formula, symmetry, case, method, volume [Å³ per atom], measured
Cu2CdGeS2Te2, "Fmm2, orthorhombic", -, HISS, 24, -
Nb3Ru, "Pm-3n, cubic", -, DFT-PBEsol, 17, -
Au3PS4, "P-43m, cubic", -, r²SCAN-L, 22, -
Cd4S3Te, R3m, -, vdW-DF2, 31, -
Sr4CdO5, "I4/mmm, tetragonal", -, DFT-PBEsol, 16, -
Y2AuPd, "Fm-3m, cubic", -, PET-MAD-S 1.6 (machine-learned potential), 22, -
MnFe2In, "Fm-3m, cubic", -, DFT-PBEsol, 13, -
Li2InAlSeS3, "P1, triclinic", under biaxial strain of -1.6% in the (001) plane, DFT-r2SCAN, 22, -
TlGaSSe, P63mc, -, vdW-DF3-opt2, 26, -
BaCu2Al, "C2/m, monoclinic", -, MACE-MPA-0 (machine-learned potential), 23, -
rock-salt germanium selenide, -, -, SG4, 21, GeSe (Pnma): volume = 22.57 Å³/atom (diffraction)
ScSbO4, P21/c, -, DFT-r2SCAN, 12, -